DFT results

formula  symmetry  system  functional  remark  result  measured
InGaAsBi  Cm  -  MACE-MPA-0 (machine-learned potential)  -  Hill-averaged shear modulus G$_H$ 15.53 GPa; Young's modulus E in the Hill approximation 41.40 GPa; Poisson's ratio from the Hill-averaged bulk and shear moduli 0.333; aggregate compressional wave velocity V$_P$ 3.159 km/s; polycrystalline transverse sound velocity 1.582 km/s; θ$_D$^el 167.6 K  -
Ag$_2$PbSnSe$_4$  I$\bar{4}$  -  DFT-PBE  -  computed band-gap energy 0.50 eV  -
Sn$_2$VSe$_6$  -  sheet, +1.5% in-plane biaxial strain  DFT-PBE  -  avg. NN distance r$_{NN}$ 2.610 Å; vertical height h between the lowest and highest atoms 3.254 Å; d$_{min}$(Se–first shell) 2.502 Å; longest Se–neighbour distance in the first coordination sphere 2.805 Å  -
ScInGa$_2$O$_6$  R3  R3 ordered phase, 38% dissimilar pairs  DFT-PBE  -  computed band-gap energy 2.85 eV  -
Fe$_3$Ni$_3$O$_8$  Imm2  -  MACE-MPA-0 (machine-learned potential)  -  mean atomic volume 11.0 Å^3/atom  -
InGaSSe  P$\bar{6}$m2  uniaxial [1$\bar{1}$00] strain of -3%, laterally clamped  HSE06@PBE  -  computed smallest direct gap 1.569 eV  -
ordered Ta$_{0.4}$Nb$_{0.6}$N  P$\bar{6}$m2  -2.25% (0001) biaxial strain  PW91  doubtful  D(E) averaged from about 0.2 eV below to about 0.2 eV above E$_F$ 0.061 states/eV per atom  -
cubic perovskite LiTaO$_3$  -  -  HSE06@PBE  -  computed smallest direct gap 4.902 eV  LiTaO3 (R3c): smallest direct gap = 4.9 eV (298 K)
In  Pm$\bar{3}$m  -  PET-OMat-S (machine-learned potential)  -  mean atomic volume 30.3 Å^3/atom  In (I4/mmm): volume = 25.49 Å³/atom (diffraction)
Ta$_5$As$_4$  I4/m  -  DFT (LDA)  -  D(E) averaged from about 0.2 eV below to about 0.2 eV above E$_F$ 0.370 states/eV per atom  -
Hf$_2$BO  R$\bar{3}$m  -  DFT (LDA)  -  ΔE$_f$ -1.86 eV per atom  -
AgPd  P3m1  +1.2% biaxial strain in the (11-20) plane  PET-OMat-S (machine-learned potential)  -  strain energy 2.701 meV per atom; mean in-plane stress (negative in compression) 2.191 GPa  -
Mg4HfSiO8  C2/m  +2% uniaxial strain along [010]  SCAN  -  mean atomic volume 10.6 Å^3/atom  -
Mn$_3$CuF$_8$  P2/m  -  DFT-PBEsol  -  maximum atom-resolved spin moment 4.098 μB  -
GeHf$_3$O$_8$  Cmmm  -  DFT-PBEsol  -  mean atomic volume 11.6 Å^3/atom  -
ordered Mg$_{0.5}$Zn$_{0.5}$Se  P3m1  -  r²SCAN+D3(BJ)  -  ΔE$_f$ -1.13 eV per atom  -
alpha-NaOH  -  -  GW (G0W0 from PBE)  -  computed band-gap energy 5.88 eV  -
VWS2Se2  No. 156  -  r²SCAN+rVV10  -  D(E) averaged from about 0.2 eV below to about 0.2 eV above E$_F$ 0.127 states/eV per atom; spin polarisation in the vicinity of the Fermi level -52.68 %; maximum atom-resolved spin moment 1.007 μB  -
CsRbBr8  Pc  -  DFT-PBE  -  mean distance between the Br site and its first-shell neighbors 2.595 Å  -
alpha-quartz SiO2  P3221  -3.6% uniaxial strain along [0001]  DFT (LDA)  -  computed smallest direct gap 5.842 eV  unstrained SiO2 (P42/mnm): optical gap = 8.75 eV (single crystal, 290 K, optical absorption threshold)
NbWS$_4$  -  sheet, +3% in-plane biaxial strain  DFT-PBEsol  -  E$_{vac}$ − E$_F$ 6.02 eV  -
PbCdS$_2$  P3m1  -  DFT-PBEsol  -  ΔE$_f$ -0.43 eV per atom  -
cubic Ag2O  Pn-3m  +0.8% biaxial strain in the (001) plane  DFT-PBEsol  without LO-TO splitting  top zone-centre optical mode 569 cm^-1  unstrained Ag2O (Pn-3m): highest zone-centre phonon = 540 cm⁻¹ (powder, 300 K, far-infrared absorption)
Rb2SiF6  Fm-3m  -  DFT-PBEsol  -  mean atomic volume 16.5 Å^3/atom  -